Calculated properties

formula & space group & case & method & remark & result & experimental value \\
\hline
Sb3AsS6 & No. 26 & - & G0W0 with spin-orbit coupling & - & theoretical band gap 1.48 eV & - \\
MgTeO4 & No. 13 & - & G₀W₀@r2SCAN (with r2SCAN's spin-orbit coupling added) & - & theoretical least direct gap by G0W0 with spin-orbit coupling 4.75 eV; theoretical excess of the least direct gap over the band gap by G0W0 with spin-orbit coupling 0.11 eV & - \\
Zn2Si2BiAs3 & C2 & - & AMSET without the carriers' screening of phonons (r2SCAN's bands fitted to HSE06's, with spin-orbit coupling) & - & mobility of electrons at 300 K by AMSET 3216 cm²/(V s); peak power factor with electrons at 300 K by AMSET 10.2 μW/(cm K²); Seebeck coefficient with 10¹⁹ electrons per cm³ at 300 K by AMSET -83 μV/K; peak figure of merit with electrons at 300 K for an assumed lattice 0.26; mobility of electrons at 300 K by AMSET along the second-best axis 3331 cm²/(V s); rate at which polar phonons scatter electrons in the pure crystal at 300 K 4.5 per ps & - \\
GaSiO3 & No. 162 & temperature: 300, grain: 20 & Boltzmann equation in PET-MAD, on a structure that the potential relaxed and DFT didn't & - & mean lattice thermal conductivity in grains of 20 nm at 300 K by the Boltzmann equation in a learned potential 6.07 W/(m K) & - \\
wurtzite-derived BeSiN2 & - & - & r2SCAN with the gap of HSE06, with independent particles & - & highest principal refractive index at 532 nm 2.08 & - \\
SnMgN2 & No. 33 & temperature: 300, mass of: Sn, mass: 28.1 & Boltzmann equation in PET-MAD, on a structure that the potential relaxed and DFT didn't, with Sn's mass set to 28.1 & - & mean lattice thermal conductivity at 300 K by the Boltzmann equation in a learned potential, with one element's mass changed 84.91 W/(m K); lattice thermal conductivity in its best direction at 300 K by the Boltzmann equation in a learned potential, with one element's mass changed 91.00 W/(m K); lattice thermal conductivity in its worst direction at 300 K by the Boltzmann equation in a learned potential, with one element's mass changed 76.18 W/(m K); ratio of the best direction's lattice thermal conductivity to the worst's at 300 K by the Boltzmann equation in a learned potential, with one element's mass changed 1.19; mean lattice thermal conductivity with one isotope of each element at 300 K by the Boltzmann equation in a learned potential, with one element's mass changed 92.18 W/(m K); mean width of the phonons, as a share of their frequency, at 300 K by the Boltzmann equation in a learned potential, with one element's mass changed 0.34 % & - \\
cinnabar-type HgSe (11-20) & - & - & r2SCAN+rVV10 & - & surface energy 0.37 J/m2 & - \\
AlZnON & No. 29 & - & at 0 K, r2SCAN+rVV10 & - & largest clamped Pockels coefficient r 1.87 pm/V; largest clamped n³r 15.8 pm/V; clamped n³r over the permittivity along the field in the best direction 1.61 pm/V & - \\
AlMnCu2Se4 & No. 82 & - & r²SCAN & - & formation energy -0.66 eV/atom & - \\
V2MgCu2O8 & No. 2 & - & r2SCAN+U & - & volume 11.8 Å³/atom & V2MgCu2O8 (P21/c): volume 11.92 Å³/atom (diffraction) \\
Ti4Fe6O15 & No. 2 & - & r2SCAN+U & - & formation energy -2.41 eV/atom & - \\
perovskite SnCaO3 & - & - & r2SCAN+rVV10 & - & volume 12.3 Å³/atom & volume 12.42 Å³/atom (diffraction) \\
ordered ZnSn0.5Ge0.5N2 & No. 7 & - & r²SCAN & - & bulk modulus 167 GPa & - \\
HfTl2Te3 (1 0 -2) & No. 11 & - & r²SCAN & - & surface energy 0.14 J/m2 & - \\
Nb4Ba3O12 & No. 229 & - & Boltzmann equation in the hybrid HSE06 & - & share of the lattice thermal conductivity that is tunnelling between modes at 300 K by the Boltzmann equation in HSE06 8.48 %; mean width of the phonons, as a share of their frequency, in HSE06 at 300 K 1.9 % & - \\
Zn2MgTe3 & No. 9 & - & HSE & - & volume 30.6 Å³/atom & - \\
CrTa2B2 & No. 127 & - & r2SCAN, from the optical spectrum & - & plasma energy of the free electrons 2.52 eV & - \\
bunsenite (NiO) & - & temperature: 300 & r2SCAN+U & - & share of the heat-carrying phonons' scattering that is by four-phonon collisions at 300 K by the Boltzmann equation in r2SCAN+U 9.1 %; free path beyond which half of the heat is carried at 300 K by the Boltzmann equation in r2SCAN+U 161.2 nm & - \\
marcasite-type RuTe2 & Pnnm & - & r2SCANh & - & net magnetic moment 0.00 μB/atom & - \\
MnMg6CaO8 & No. 123 & - & r2SCAN+U & - & shear modulus 110 GPa; Young's modulus 267 GPa & - \\
RhNi3Tb4 & No. 25 & - & r²SCAN & 4f moments left out & net magnetic moment 0.00 μB/atom & - \\
Cd2B2O5 (1 0 -2) & No. 2 & - & r²SCAN & - & ionization energy 6.19 eV & - \\
ordered BeTe0.5S0.5 & No. 122 & temperature: 300, mass of: S, mass: 79.0 & Boltzmann equation in r2SCAN+rVV10, with S's mass set to 79 & - & mean lattice thermal conductivity at 300 K by the Boltzmann equation in r2SCAN, with one element's mass changed 46.91 W/(m K); lattice thermal conductivity in its best direction at 300 K by the Boltzmann equation in r2SCAN, with one element's mass changed 48.74 W/(m K); lattice thermal conductivity in its worst direction at 300 K by the Boltzmann equation in r2SCAN, with one element's mass changed 46.00 W/(m K); ratio of the best direction's lattice thermal conductivity to the worst's at 300 K by the Boltzmann equation in r2SCAN, with one element's mass changed 1.06; mean lattice thermal conductivity with one isotope of each element at 300 K by the Boltzmann equation in r2SCAN, with one element's mass changed 62.71 W/(m K); mean width of the phonons, as a share of their frequency, at 300 K by the Boltzmann equation in r2SCAN, with one element's mass changed 0.30 % & - \\
Zr3GeSi (0 1 0) & No. 65 & - & r²SCAN & - & work function 3.33 eV & - \\
Sc4Mg3Zn & P4/mmm & (110) surface & r²SCAN & - & surface energy 1.21 J/m2 & - \\
Sn2BeCaP4 & No. 82 & - & B3LYP & - & net magnetic moment 0.00 μB/atom & - \\
NiCo2Y2B6 & No. 65 & - & r²SCAN & - & phonon-limited resistivity at 300 K 25.2 μΩ cm & - \\
Bi2Te2Se & No. 166 & - & Boltzmann equation in r2SCAN+rVV10 & relaxed again to a volume 8% larger than its try's & share of the lattice thermal conductivity that is tunnelling between modes at 300 K by the Boltzmann equation in r2SCAN 6.00 %; ratio of the best direction's lattice thermal conductivity to the worst's at 300 K by the Boltzmann equation in r2SCAN 3.41; lattice thermal conductivity in its worst direction at 300 K by the Boltzmann equation in r2SCAN 0.72 W/(m K); mean width of the phonons, as a share of their frequency, at 300 K by the Boltzmann equation in r2SCAN 3.10 %; mean lattice thermal conductivity at 300 K by the Boltzmann equation in r2SCAN 1.87 W/(m K) & thermal conductivity 0.013 W/(cm K) (300 K, lattice part, n-type) \\
Ga5RuMn4 & No. 83 & - & r²SCAN & - & density 7.81 g/cm³; energy above competing phases 46 meV/atom; cohesive energy 3.58 eV/atom; states at Fermi level 0.47 per eV per atom & - \\
BaLa2O4 & Pnma & - & Boltzmann equation in r2SCAN & - & share of the lattice thermal conductivity that is tunnelling between modes at 300 K by the Boltzmann equation in r2SCAN 24.39 %; ratio of the lattice thermal conductivity in r2SCAN at 300 K in the best direction to that in the worst 2.03; lattice thermal conductivity in r2SCAN at 300 K in the worst direction 1.34 W/(m K); mean width of the phonons, as a share of their frequency, in r2SCAN at 300 K 5.3 %; mean lattice thermal conductivity at 300 K by the Boltzmann equation in r2SCAN 1.86 W/(m K) & - \\
SnSc4N3 (10-12) & No. 194 & - & r²SCAN & - & work function 3.08 eV & - \\
RuLaBa2O6 & No. 12 & - & HSE06, on the structure from r2SCAN & - & electronic permittivity 4.99 & - \\